DFT results

We ran GGA-PBEsol on cubic Fe₃Sb in Pm3̄m and found that its elastic Debye temperature θ_D is 317.4 K.
We ran RPBE on rhombohedral Fe₆TeSe₅ in R3 and found that its theoretical VBM–CBM gap is 0.16 eV.
When tetragonal Fe₂RhPd in P4/mmm is calculated with LDA (remark: not the ground state), the DOS near E_F (about ±0.2 eV) is 1.111 states/eV per atom, the ⟨v_F⟩ is 3.050 10⁵ m/s, the degree of spin polarisation around E_F is -22.17 % and the largest local magnetic moment (spin contribution) is 2.864 μ_B.
When a nanosheet of GaTe is calculated with GGA-PBEsol, the harmonic mean of the directional hole effective masses is 2.221 m0 and the mean 2D Young's modulus is 58.76 N/m.
When unstrained SiC (R3m) is measured, the volume is 10.34 Å³/atom (diffraction). When SiC in P-6m2 (-2% uniaxial strain along [1-100]) is calculated with rev-vdW-DF2, the atomic volume is 13.6 Å^3/atom.
When unstrained MnPS3 (monoclinic, C2/m) is measured, the band gap is 3.0 eV. We ran vdW-DF on monoclinic MnPS₃ in C2/m (+0.5% biaxial strain parallel to (001)) and found that its theoretical VBM–CBM gap is 1.10 eV.
When trigonal Cu₂ScGaO₄ in P3̄m1 is calculated with r²SCAN (remark: doubtful), the harmonic mean of the directional hole effective masses is 1.302 m0.
We ran GGA-PBE on C11b Cr₂Al and found that its lowest zone-centre optic mode frequency (negative when imaginary) is 212.5 cm^-1.
We ran PET-OMAD-S (machine-learned potential) on InGa2Sb3 in P3m1 and found that its elastic constant C44 is 19.58 GPa, its Poisson's ratio (Voigt–Reuss–Hill average) is 0.281, its empirical-model Hv is 3.455 GPa, its isotropic aggregate V_P is 3.656 km s⁻¹, its transverse acoustic velocity v_T in polycrystalline form is 2.018 km s⁻¹ and its elastic Debye temperature θ_D is 214.2 K.
When orthorhombic Ag₅CuBi₂ in Pmm2 is calculated with PW91, the atomic volume is 20.8 Å^3/atom.
We ran WC on hexagonal AlCo₃ in P6̄m2 and found that its net spin moment is 1.02 Bohr magnetons per atom.
Experiment gives unstrained Hg (rhombohedral A10, R-3m) a density of 14.193 g/cm³ (234 K). When Hg in P6/mmm (+0.8% uniaxial strain along [0001]) is calculated with r²SCAN, the cell length a is 5.436 Å, the unit-cell parameter c is 3.228 Å, the theoretical density is 12.10 g cm⁻³, the nearest-neighbor distance averaged over all atoms is 3.168 Å, the shortest Hg–X distance (X in the first shell) is 3.138 Å and the maximum distance from Hg to its first-shell neighbors is 3.529 Å.
We ran GGA-PBE on hexagonal Si₃As₄ in P6₃/m and found that its theoretical density is 3.573 g cm⁻³, its nearest-neighbor distance averaged over all atoms is 2.411 Å, its cell length a is 10.20 Å, its unit-cell parameter c is 3.958 Å and its ⟨d_NN⟩ (As site, 3-fold coordination) is 2.420 Å.
When tetragonal VCoSi₂ in P4/mmm is calculated with GGA-PBE, the DOS near E_F (about ±0.2 eV) is 0.881 states/eV per atom and the ⟨v_F⟩ is 1.917 10⁵ m/s.
We ran PET-OMat-S (machine-learned potential) on trigonal Zn₂SSe in P3m1 (biaxially strained by +3% in the (112̄0) plane, cell otherwise fixed) and found that its E_strained − E_unstrained is 16.71 meV atom⁻¹ and its half-trace of the in-plane stress tensor (compression negative) is 3.831 GPa.
When C3Si5 in P3m1 is calculated with GGA-PBE, the ΔH_f is 0.51 eV per atom.
We ran GGA-PBE on trigonal Cd₂ZnTe₃ in P3m1 (-2.4% biaxial strain parallel to (0001)) and found that its strain along the (0001) plane normal is 1.708 %.
When monoclinic ZnSnF₆ in Pm (+1% biaxial strain parallel to (100)) is calculated with r2SCAN+D3(BJ)-ATM, the average electron effective mass is 0.50 m0.
We ran GGA-PBE on TlSe-type TlInTe₂ ([100]–[001] shear strain: +3%) and found that its nearest-neighbor distance averaged over all atoms is 3.054 Å, its shortest Te–X distance (X in the first shell) is 2.859 Å and its maximum distance from Te to its first-shell neighbors is 2.862 Å.
When tetragonal Sr₂CdSn₃O₉ in P4/mmm (under an applied pressure of 4.5 GPa) is calculated with GGA-PBE, the atomic volume is 13.5 Å^3/atom.
Measurements on NiAs (P63/mmc) find a volume of 14.07 Å³/atom (diffraction). We ran LDA on nickeline (NiAs) and found that its atomic volume is 13.5 Å^3/atom.
We ran r²SCAN on trigonal Zn₃HgS₄ in P3m1 and found that its harmonic mean of the directional hole effective masses is 0.512 m0.
We ran r²SCAN on rhombohedral Zr₃Mn₃Bi₂ in R32 (with the lattice vectors of Zr₃Mo₃Bi₂) and found that its DOS near E_F (about ±0.2 eV) is 0.867 states/eV per atom, its degree of spin polarisation around E_F is -3.88 % and its largest local magnetic moment (spin contribution) is 3.571 μ_B.
We ran r²SCAN on orthorhombic TaNb₃O₈ in Cmmm (uniaxial strain ε = -1% along [001]) and found that its DOS near E_F (about ±0.4 eV) is 0.331 states/eV per atom, its E_strained − E_unstrained is 0.676 meV atom⁻¹ and its stress along the uniaxial loading direction (positive for tension) is -1.765 GPa.
We ran GGA-PBEsol on trigonal MgZnSe₂ in P3m1 (+0.8% biaxial strain parallel to (0001)) and found that its E_strained − E_unstrained is 0.687 meV atom⁻¹ and its half-trace of the in-plane stress tensor (compression negative) is 0.749 GPa.
When RbLaS2 in R-3m (+2.4% biaxial strain in the (10-10) plane) is calculated with r²SCAN, the lowest zone-centre optic mode frequency (negative when imaginary) is 60.67 cm^-1, the average high-frequency dielectric constant is 4.237 and the isotropically averaged refractive index n(λ → ∞) is 2.058.
In the lab, Hf (P63/mmc) shows a volume of 22.35 Å³/atom (diffraction). When hcp Hf in P6₃/mmc is calculated with r²SCAN, the atomic volume is 22.2 Å^3/atom.
When rhombohedral B₂NP in R3m (uniaxial strain ε = +2.4% along [0001]) is calculated with GFN1-xTB (tight binding), the theoretical VBM–CBM gap is 1.22 eV.
We ran SevenNet-0 (machine-learned potential) on monoclinic Sr₂ZrRuO₆ in C2/m and found that its K_0 is 154 GPa.
When trigonal SnGe₇ in P3m1 (-1.5% biaxial strain parallel to (0001)) is calculated with GGA-PBEsol, the cell length a is 4.026 Å, the unit-cell parameter c is 13.48 Å, the theoretical density is 5.503 g cm⁻³, the nearest-neighbor distance averaged over all atoms is 2.463 Å, the shortest Ge–X distance (X in the first shell) is 2.434 Å and the maximum distance from Ge to its first-shell neighbors is 2.646 Å.
We ran PBE+U on rhombohedral CdCo₃O₄ in R3̄c and found that its cell length a is 8.219 Å and its unit-cell parameter c is 9.497 Å.
When tetragonal Pb₃SnSeTe₃ in P4/mmm is calculated with PET-OMAD-S (machine-learned potential), the atomic volume is 31.7 Å^3/atom.